Calculated properties

Within r2SCAN+U, Bi2FeO6 (P321) is found to have a mean atomic volume of 13 Å³ per atom.

Within r2SCAN+rVV10, C<sub>11</sub>H<sub>21</sub>AuCl<sub>4</sub>N<sub>2</sub> (Cmc2<sub>1</sub>, no. 36) is found to have a mean atomic volume of 11 Å³ per atom.

Y<sub>8</sub>Sn<sub>5</sub>Sb (I-4, no. 82) was studied in r²SCAN, where its mean atomic volume equals 29 Å³ per atom.

Within r²SCAN, beryllium monoxide (BeO) (P6<sub>3</sub>/m, no. 176) is found to have a mean atomic volume of 8 Å³ per atom. In experiments on BeO (P63mc), the volume is 6.90 Å³/atom (diffraction).

Within r²SCAN, Cr<sub>4</sub>Ru (I4/m, no. 87) is found to have a mean atomic volume of 13 Å³ per atom.

SrCaAgBi (F-43m, no. 216) was studied in r2SCAN+rVV10, where its mean atomic volume equals 30 Å³ per atom.

Within r2SCAN+rVV10, Tl2BaO2 (R-3m) is found to have a mean atomic volume of 22 Å³ per atom.

Within r²SCAN, TlZrF<sub>5</sub> (P2<sub>1</sub>/c, no. 14) is found to have a mean atomic volume of 15 Å³ per atom. In experiments on it, the volume is 15.10 Å³/atom (diffraction).